{"compound": "PbMgC2O6", "space_group": "#148", "method": "BLYP", "cell volume per atom [Å3/atom]": 13}
{"compound": "Sr2PtH4", "space_group": "I4/mmm", "method": "r²SCAN", "cell volume per atom [Å3/atom]": 15}
{"compound": "Ta9Sn2Pb", "space_group": "#12", "system": "-2.4% equibiaxial strain in (100)", "method": "PBEsol", "cell volume per atom [Å3/atom]": 18}
{"compound": "Sr2AlNbO6", "space_group": "#225", "method": "r²SCAN", "cell volume per atom [Å3/atom]": 12}
{"compound": "ordered AlP0.5As0.5", "space_group": "#115", "system": "4 GPa", "method": "MS1", "cell volume per atom [Å3/atom]": 21}
{"compound": "Ba2CdSeO6", "space_group": "#225", "method": "HSE06", "cell volume per atom [Å3/atom]": 14}
{"compound": "ZrTi2N", "space_group": "#65", "method": "r2SCAN+rVV10+SOC", "cell volume per atom [Å3/atom]": 15}
{"compound": "Mg2V2IBr7", "space_group": "#8", "method": "PET-OMat-S+D3(BJ) (machine-learned potential)", "remark": "not the ground state", "cell volume per atom [Å3/atom]": 26}
{"compound": "ScRhCuSi", "space_group": "F-43m", "method": "HSE06", "cell volume per atom [Å3/atom]": 14}
{"compound": "LaPdMnGe2", "space_group": "F222", "method": "HISS", "cell volume per atom [Å3/atom]": 20}
{"compound": "thortveitite (Sc2Si2O7)", "space_group": "#12", "system": "+3% equibiaxial strain in (100)", "measured": "unstrained Sc2Si2O7 (C2/m): volume 11.47 Å³/atom (diffraction)", "method": "r²SCAN", "cell volume per atom [Å3/atom]": 12}
{"compound": "GeSi6C", "space_group": "#156", "method": "PBEsol", "cell volume per atom [Å3/atom]": 18}
{"compound": "gray As", "space_group": "R-3m", "system": "-1% uniaxial strain along [11-20]", "measured": "unstrained As (R-3m): volume 21.52 Å³/atom (299 K, diffraction)", "method": "r2SCAN+D3(BJ)", "cell volume per atom [Å3/atom]": 22}
{"compound": "fluorite-type PtGa2", "space_group": "Fm-3m", "system": "+2% uniaxial strain along [001]", "measured": "unstrained PtGa2 (Fm-3m): volume 17.21 Å³/atom (diffraction)", "method": "PBEsol", "cell volume per atom [Å3/atom]": 17}
{"compound": "CsPbInCl6", "space_group": "#149", "system": "uniaxial strain ε = -2.4% along [11-20]", "method": "MACE-MPA-0 (machine-learned potential)", "cell volume per atom [Å3/atom]": 39}
{"compound": "V2Co3", "space_group": "#139", "method": "SevenNet-l3i5 (machine-learned potential)", "cell volume per atom [Å3/atom]": 11}
{"compound": "B2AsSb", "space_group": "P-4m2", "method": "LDA", "cell volume per atom [Å3/atom]": 15}
{"compound": "Ti5WSb2", "space_group": "#115", "method": "mBEEF", "cell volume per atom [Å3/atom]": 17}
{"compound": "Fe2NiSi", "space_group": "#44", "method": "HSE06", "cell volume per atom [Å3/atom]": 11}
{"compound": "CsBeAs", "space_group": "#187", "method": "PET-MAD-S 1.6 (machine-learned potential)", "cell volume per atom [Å3/atom]": 26}
{"compound": "MgSnO3", "space_group": "#11", "system": "uniaxial strain ε = -1.6% along [010]", "method": "PET-OMat-S (machine-learned potential)", "cell volume per atom [Å3/atom]": 13}
{"compound": "Sc2CrN3", "space_group": "C2/m", "method": "PET-OMat-S (machine-learned potential)", "cell volume per atom [Å3/atom]": 11}
{"compound": "Fr2Na3I3Cl2", "space_group": "#8", "method": "PET-MAD-S 1.6 (machine-learned potential)", "cell volume per atom [Å3/atom]": 39}
{"compound": "HfWPt4", "space_group": "#47", "method": "HSE06", "cell volume per atom [Å3/atom]": 16}